Compound  Space group  System  measured  Functional  Remark  Highest-frequency Γ mode without LO–TO splitting [cm⁻¹]
KNaAsH  P3m1  in the KNaPH lattice  -  r2SCAN+D3(BJ)-ATM  without LO-TO splitting  1986
YAgPb₂S₄ (yttrium silver lead sulfide)  P2/m  in the YAgSn₂S₄ lattice  -  PBEsol  without LO-TO splitting  294
CsAgLi₂Sn₂S₄  Cm  in the CsKLi₂Sn₂S₄ lattice  -  r2SCAN  without LO-TO splitting  478
Cd₂In₂O₅ (cadmium indium oxide)  R3m  -  -  PBEsol  without LO-TO splitting  582
BaSrTe₂O₆  R3̄  -  -  HSE06  without LO-TO splitting  753
BaRu2BGe2  P4/mmm  -  -  PBEsol  without LO-TO splitting  558
intermetallic PtPb₂  Fm3̄m  in the PtIn₂ lattice  -  LDA  without LO-TO splitting  154
Ca2FeAgO6  R-3  -  -  PBEsol  without LO-TO splitting  614
Y₂BiSbTe₆  Pm  -  -  r2SCAN  without LO-TO splitting  163
Al₂BiSbTe₄  P2/m  pressure: 2 GPa  -  r2SCAN  without LO-TO splitting  256
Mg₂AlGa₃O₈ (magnesium aluminum gallium oxide)  R3̄m  -  -  HSE06  without LO-TO splitting  723
intermetallic Re₂CoGa  F4̄3m  in the Mn₂CoGa lattice  -  PBEsol  without LO-TO splitting  291
LaPtI (lanthanum platinum iodide)  P3̄m1  -  -  HSE06+D3  without LO-TO splitting  169
CrCoNi2  P4/mmm  on the lattice of CrCoPt2  -  r2SCAN  without LO-TO splitting  220
Ba₂Rh₂Si₃Ge₃  C2  -  -  PET-OMAD-S (machine-learned potential)  without LO-TO splitting  343
Y2In2GaN5  R-3m  -  -  HSE06  without LO-TO splitting  616
CMo2  P-3m1  -  -  r2SCAN  without LO-TO splitting  599
intermetallic WIr₃  Pm3̄m  -  -  r2SCAN  without LO-TO splitting  167
intermetallic MnFeAl₂  P4/mmm  +1% (100) biaxial strain  -  PBEsol  without LO-TO splitting  346
CsI₂ (cesium iodide)  C2/m  applied [010]–[100] shear of +6.75%  -  PBEsol  without LO-TO splitting  160
Fr₂AgGaF₆ (francium silver gallium fluoride)  Fm3̄m  +1.5% (111) biaxial strain  -  PBEsol  without LO-TO splitting  477
intermetallic Ru₄PtAl₅  P4/mmm  -  -  HSE06  without LO-TO splitting  377
Sc2AlN3  I4/mmm  -  -  GAM  without LO-TO splitting  686
Ag2CdVTe4  I-42m  -  -  r2SCAN  without LO-TO splitting  261
CaAgAs (calcium silver arsenide)  I4/mmm  -  -  r2SCAN  without LO-TO splitting  193
OsPdP (osmium palladium phosphide)  F4̄3m  -  -  PBEsol  without LO-TO splitting  344
intermetallic NbW₃  Immm  pressure: 8 GPa  -  PBEsol  without LO-TO splitting  275
WMoSi₃C₅  R3m  -  -  PET-OMat-S (machine-learned potential)  without LO-TO splitting  792
Al₅C₃N  P6₃mc  +3% (101̄0) biaxial strain  unstrained Al5C3N (P63mc): highest zone-centre phonon 855 cm⁻¹ (powder, Raman backscattering)  PBEsol  without LO-TO splitting  799
CuAgB₂S₄  I4̄  +1.2% (100) biaxial strain  -  r2SCAN  without LO-TO splitting  639
AgPdGa  P-6m2  on the lattice of MgPdGa  -  PET-OMat-S (machine-learned potential)  without LO-TO splitting  191
Mg₂TiGeSe₆  R3  -  -  PET-OMAD-S (machine-learned potential)  without LO-TO splitting  266